Simulation summary

Pb3HgTe4 (space group Pm) by HSE => calculated smallest valence-to-conduction band gap at the same k-point 1.356 eV
PdAu2In (space group P4/mmm) by GGA-PBEsol (remark: without LO-TO splitting) => highest Γ-point phonon frequency 165 cm⁻¹
monoclinic Al4N3P (space group Cm) by MN12-L => harmonic mean of the directional hole effective masses 0.436 m_0
Ta3In (space group P4/mmm), +2.4% biaxial strain in the (100) plane by PET-MAD-S 1.6 (machine-learned potential) (remark: without LO-TO splitting) => highest Γ-point phonon frequency 164 cm⁻¹
orthorhombic NiAl (space group Pmmn) by r²SCAN (remark: without LO-TO splitting) => highest Γ-point phonon frequency 391 cm⁻¹
CaMgSe2 (space group Cmcm) by LMBJ => harmonic mean of the directional hole effective masses 0.535 m_0
rhombohedral CsAuF6 (space group R-3), -3% biaxial strain in the (10-10) plane, other dimensions held by GAM => average high-frequency dielectric constant 2.665, zero-frequency electronic refractive index (directional average) 1.633
tetragonal Cu4Bi (space group I4/m) by PBEsol+D3(BJ) (remark: doubtful: it includes the strain energy of another functional's geometry) => formation enthalpy 0.19 eV atom⁻¹
delafossite ScCuO2 (space group R-3m), -3.6% uniaxial strain along [0001] by rigid-ion Morse (force field) => atomic volume 12.6 Å³ per atom [experiment: unstrained ScCuO2 (R-3m): volume 12.75 Å³/atom (diffraction)]
Al3NPAs (space group Imm2) by GGA-PBEsol => me* 0.16 m_0
cubic InB3N4 (space group P-43m) by GGA-PBEsol => formation enthalpy -0.35 eV atom⁻¹
TaCu (space group Pnma) by DFT-LDA => N(E) within ~0.2 eV of EF 0.735 states/eV per atom
tetragonal Tl2ZnSiTe4 (space group I-42m) by r2SCANh+SOC => calculated band gap 0.86 eV
wurtzite ZnSe (space group P63mc), +2% biaxial strain in the (11-20) plane, other dimensions held by DD-RSH-CAM => calculated band gap 2.60 eV [experiment: ZnSe (P63mc): band gap 2.87 eV (at 15 K, by transmission spectroscopy, on a single crystal)]
Ruddlesden–Popper Sr3Ti2O7 (space group I4/mmm), +1.6% biaxial strain in the (001) plane by r2SCAN+D3(BJ)-ATM => atomic volume 13.1 Å³ per atom [experiment: unstrained Sr3Ti2O7 (I4/mmm): volume 12.92 Å³/atom (diffraction)]
monoclinic AuPS2 (space group Pm), +2% biaxial strain in the (100) plane by optB86b-vdW => atomic volume 22.4 Å³ per atom